Calculated properties

* BaAl2GeO6 (No. 148): HSE06 enthalpy of formation -2.8 eV atom⁻¹
* ruthenium iridium oxide (RuIrO4) (No. 65), +1% uniaxial strain along [010]: rSCAN volume 11 A^3/atom
* CoPtNi6 (P-6m2): r2SCAN magnetic moment 0.9 Bohr magnetons per atom
* La-Zn-Al compound La4Zn2Al (No. 166): r2SCAN average DOS within approximately ±0.2 eV of the Fermi level 0.974 states/eV per atom, G_Hill 10.31 GPa, modulus of elasticity (Hill average) 28.38 GPa, stiffness matrix element C11 60.70 GPa, stiffness matrix element C12 38.76 GPa, stiffness matrix element C13 15.57 GPa
* Ta7Mo (R-3m): EAM (force field) compression modulus 200 GPa
* Mn2Ru5RhGa4 (Cm), +1% biaxial strain in the (010) plane: PBEsol (remark: not the ground state) magnetic moment 0.4 Bohr magnetons per atom
* Sc-Ni-In compound Sc4Ni3In (No. 166): PBEsol (remark: without LO-TO splitting) highest optical phonon frequency at Γ 254 1/cm
* Pt-Cu compound PtCu3 (No. 25), -3% uniaxial strain along [010], other dimensions held: PBEsol (remark: doubtful) strain energy 12.52 meV per atom
* Nb-V compound Nb8V (No. 139): PET-MAD-S 1.6 (machine-learned potential) (remark: without LO-TO splitting) highest optical phonon frequency at Γ 185 1/cm
* vanadium dioxide (No. 12): r2SCAN polycrystalline longitudinal elastic wave velocity vl 7.471 km s⁻¹, S-wave velocity of the polycrystalline material 3.957 km s⁻¹, θD from elastic constants 606.3 K; vs lab value: VO2 (semiconducting (low-temperature), P21/c): Debye temperature = 750 K (150 to 300 K, calorimetric, heat capacity)
* lanthanum antimonide (No. 123): HSE06 computed E_gap 0.0 eV; vs lab value: LaSb (NaCl type, Fm-3m): band gap = 0 eV (a metal, no gap)
* uranium palladium silicide (UPd2Si2) (No. 139), +1.2% biaxial strain in the (001) plane: PBEsol length of lattice vector a 4.048 Å, c-axis lattice parameter 10.12 Å, calculated density 10.16 g/cc, mean NN distance 2.514 Å, minimum distance from Si to its nearest neighbors 2.292 Å, longest Si–neighbour distance in the first coordination sphere 2.452 Å; vs lab value: unstrained UPd2Si2 (I4/mmm): a = 4.097 Å
* Eu2NiHg10 (I4/mmm): PBE+U magnetic moment 1.1 Bohr magnetons per atom
* U-Ru-Ga compound U2RuGa8 (No. 123), +1.6% uniaxial strain along [001]: r2SCAN (remark: not the ground state) average DOS within approximately ±0.4 eV of the Fermi level 0.526 states/eV per atom, degree of spin polarisation around EF 19.86 %
* Ru2Ni2Ge3Si (Pm): TPSS average DOS within approximately ±0.2 eV of the Fermi level 0.342 states/eV per atom
* Cr-Pt compound CrPt4 (No. 2), -3.6% biaxial strain in the (100) plane: PBEsol volume 14 A^3/atom
* Co-Ru-Al compound Co4RuAl3 (No. 99): PET-OMat-S (machine-learned potential) (remark: without LO-TO splitting) highest optical phonon frequency at Γ 401 1/cm
* Ba-Rh-Pb compound BaRh3Pb2 (No. 191), on the lattice of BaRh3Sn2: r2SCAN+SOC average DOS within approximately ±0.2 eV of the Fermi level 0.328 states/eV per atom
* scandium silver hafnium selenide (ScAgHfSe4) (No. 74): PBEsol0 computed direct gap Eg,dir 1.717 eV
* Cs-Na-Tl-Bi compound CsNaTlBi (No. 160): LDA volume 37 A^3/atom
* Cu-Al compound CuAl6 (No. 12), at 5 GPa: PBEsol average DOS within approximately ±0.2 eV of the Fermi level 0.338 states/eV per atom
* PbNS3 (No. 148): rev-vdW-DF2 volume 20 A^3/atom
* palladium nickel boride (PdNi3B2) (No. 42), +2% uniaxial strain along [100]: HSE06 computed E_gap 0.0 eV
* yttrium copper tin sulfide (YCuSnS3) (No. 11), +1.5% biaxial strain in the (001) plane: HSE06 computed direct gap Eg,dir 2.323 eV, strain energy 2.440 meV per atom, ⟨σ∥⟩ (tension positive) 1.154 GPa